## Cr5PtPdNi3 in Amm2
DFT-r2SCAN results
remark: doubtful
total magnetic moment per atom: 0.3 μB per atom

## CaCoF5 in C2/m, biaxially strained by -1% in the (001) plane
DFT-PBEsol results
total magnetic moment per atom: 0.0 μB per atom

## AuCrTe2 in Cm
DFT-HSE06 results
remark: not the ground state
total magnetic moment per atom: 0.0 μB per atom

## Ba2ScFeO6 in P4/mmm, uud state
rVV10 results
total magnetic moment per atom: 0.1 μB per atom

## hexagonal iron germanide in P6/mmm, +3% uniaxial deformation along [0001]
r²SCAN-L results
total magnetic moment per atom: 1.0 μB per atom
measured: unstrained FeGe (cubic B20, P213): saturation moment per atom 0.5 μB

## Co9ZnGa2 in P4/mmm
DFT-PBEsol results
total magnetic moment per atom: 1.1 μB per atom

## Mg2ScMoO6 in C2/m
DFT-r2SCAN results
total magnetic moment per atom: 0.1 μB per atom

## V5RuFe4 in P4/mmm
MGGAC results
remark: doubtful
total magnetic moment per atom: 0.3 μB per atom

## Y5ScFe2O2 in Amm2, lattice fixed to that of Y5ScGa2O2
DFT-r2SCAN results
total magnetic moment per atom: 0.3 μB per atom

## RbIrSbO6 in P312, +5.4% shear strain between [11-20] and [0001]
DFT-HSE06 results
total magnetic moment per atom: 0.3 μB per atom

## USbTe in P4/nmm
PBEsol+SOC results
total magnetic moment per atom: 0.7 μB per atom
measured: saturation moment per atom 0.6433 μB (2 K, vibrating-sample magnetometry)

## Gd3Al in P4mm
DFT-PBEsol results
remark: not the ground state
total magnetic moment per atom: 0.0 μB per atom

## diiron silicide in P-3m1
TASK results
total magnetic moment per atom: 1.3 μB per atom

## Fe2Mn in C2/m, [010] axis strained by +3%, remaining dimensions unchanged
HSE03 results
total magnetic moment per atom: 0.0 μB per atom

## La2CoRu2Ni in C2/m, lattice fixed to that of La2IrRu2Ni
DFT-r2SCAN results
total magnetic moment per atom: 0.3 μB per atom

## NiAu in Pm-3m, lattice fixed to that of PdAu
DFT-PBEsol results
remark: doubtful
total magnetic moment per atom: 0.2 μB per atom

## KNaMnH6 in I-4m2
DFT (LDA) results
total magnetic moment per atom: 0.3 μB per atom

## TiFe6Ge6 in Immm, lattice fixed to that of MnFe6Ge6
DFT-r2SCAN results
total magnetic moment per atom: 1.1 μB per atom

## Ti3MoRu3Co in P4mm, +2% biaxial strain in the (100) plane
DFT-PBEsol results
total magnetic moment per atom: 0.2 μB per atom

## Mo3Pt3Co2 in Pmm2
DFT-PBEsol results
total magnetic moment per atom: 0.4 μB per atom

## CoCuAs in P4/nmm
SCAN results
total magnetic moment per atom: 0.2 μB per atom

## HfTa2VO8 in C222, external pressure of 12 GPa
DFT (LDA) results
total magnetic moment per atom: 0.2 μB per atom

## NiZrO3 in R-3
DFT-PBEsol results
total magnetic moment per atom: 0.4 μB per atom

## V2GaS4 in I41/amd, +1% uniaxial deformation along [110]
DFT-PBEsol results
total magnetic moment per atom: 0.0 μB per atom

## Mg3MnO4 in Cmmm, lattice fixed to that of Mg3CuO4
AM05 results
total magnetic moment per atom: 0.6 μB per atom

## NiLu2S4 in Fd-3m
DFT-HSE06 results
remark: not the ground state
total magnetic moment per atom: 0.3 μB per atom

## VHg in Pm-3m
LDA+SOC results
remark: not the ground state
total magnetic moment per atom: 0.5 μB per atom

## Fe3CuN in Pm-3m
r²SCAN+SOC results
total magnetic moment per atom: 1.6 μB per atom

## Mn5Pt4Au in P4/mmm, spins alternating (110) planes
DFT-r2SCAN results
total magnetic moment per atom: 0.0 μB per atom

## CoNiPt2 in Pmmm, Pmmm ordered phase, 50% dissimilar pairs
BEEF-vdW results
total magnetic moment per atom: 0.8 μB per atom

## IrCo3Ni3 in R3m
DFT-r2SCAN results
total magnetic moment per atom: 1.2 μB per atom

## Y2TiCoSi2 in P-4m2
DFT-PBEsol results
total magnetic moment per atom: 0.2 μB per atom